According to DFT (PBEsol), Ti₄CrC₂N₃ (No. 107) (remark: not the ground state) has an electronic density of states near the Fermi level (within about 0.2 eV) of 0.509 states/eV per atom, a spin polarization ratio near the Fermi energy of 13.83 % and a maximum site-projected spin moment of 0.884 μ_B.
According to HSE06 hybrid DFT, TiMn₂Se₆ (No. 164) (using the TiMn₂S₆ cell parameters) has an electronic density of states near the Fermi level (within about 0.2 eV) of 0.261 states/eV per atom, a spin polarization ratio near the Fermi energy of 67.08 % and a maximum site-projected spin moment of 3.489 μ_B.
According to DFT (PBEsol), Co₇Al (No. 225) (+1.6% biaxial strain in (001), no Poisson relaxation) has an electronic density of states near the Fermi level (within about 0.2 eV) of 1.361 states/eV per atom, a spin polarization ratio near the Fermi energy of -67.30 %, a maximum site-projected spin moment of 1.622 μ_B, an E_strain of 6.757 meV/atom and a half-trace of the in-plane stress tensor (compression negative) of 6.554 GPa.
According to DFT-LDA, Ba₂PtNiS₆ (No. 225) has an electronic density of states near the Fermi level (within about 0.2 eV) of 1.181 states/eV per atom.
As measured, unstrained MnSi (cubic B20, P213) has an ordered moment of 0.4 μB (for Mn, 0 K). At the r2SCAN meta-GGA level, B20 manganese monosilicide (No. 198) (under biaxial strain of -0.5% in the (110) plane) shows an electronic density of states near the Fermi level (within about 0.2 eV) of 0.419 states/eV per atom, a spin polarization ratio near the Fermi energy of 3.26 % and a maximum site-projected spin moment of 2.166 μ_B.
According to DFT-LDA, HfAuCu₄ (No. 216) has an electronic density of states near the Fermi level (within about 0.2 eV) of 0.523 states/eV per atom.
At the r2SCAN meta-GGA level, La₂Y₂Ge₂O (No. 139) shows an electronic density of states near the Fermi level (within about 0.2 eV) of 0.966 states/eV per atom, a G_VRH of 42.68 GPa, a Hill Young's modulus EH of 108.5 GPa, an elastic stiffness c11 of 162.2 GPa, an elastic stiffness c12 of 51.83 GPa and an elastic stiffness c13 of 38.53 GPa.
According to DFT-LDA, InSnBi (No. 107) has an electronic density of states near the Fermi level (within about 0.2 eV) of 0.549 states/eV per atom and a mean magnitude of the group velocity on the Fermi surface of 10.08 10⁵ m/s.
At the r²SCAN+SOC level, TiNb₃Ga₄ (No. 25) (+3% biaxial strain in (001), no Poisson relaxation) shows an electronic density of states near the Fermi level (within about 0.2 eV) of 0.442 states/eV per atom.
At the r²SCAN+SOC level, A15 Cr₃Rh (No. 223) (under biaxial strain of +0.5% in the (001) plane) shows an electronic density of states near the Fermi level (within about 0.2 eV) of 1.502 states/eV per atom, an E_strain of 0.989 meV/atom and a half-trace of the in-plane stress tensor (compression negative) of 2.576 GPa.
According to MS1, Sc₃BiO (No. 221) (using the Sc₃InO cell parameters) has an electronic density of states near the Fermi level (within about 0.2 eV) of 1.069 states/eV per atom.
According to r2SCAN meta-GGA, NbMoRuCo (No. 216) (uniaxial strain ∥ [111]: -1.2%) has an electronic density of states near the Fermi level (within about 0.2 eV) of 0.881 states/eV per atom, a mean magnitude of the group velocity on the Fermi surface of 3.262 10⁵ m/s, a spin polarization ratio near the Fermi energy of 3.39 % and a maximum site-projected spin moment of 1.941 μ_B.
According to vdW-DF-cx, YAuZn₂Ge (No. 107) has an electronic density of states near the Fermi level (within about 0.2 eV) of 0.294 states/eV per atom.
At the SOGGA11 level, Sc₄Ir₃ (No. 166) shows an electronic density of states near the Fermi level (within about 0.2 eV) of 0.631 states/eV per atom.
According to OFR2, Ca₃Ag₂Ga (No. 123) has an electronic density of states near the Fermi level (within about 0.2 eV) of 0.601 states/eV per atom.
At the DFT-LDA level, CrTiNbN3 (P3m1) shows an electronic density of states near the Fermi level (within about 0.2 eV) of 0.501 states/eV per atom, a spin polarization ratio near the Fermi energy of 7.98 % and a maximum site-projected spin moment of 2.041 μ_B.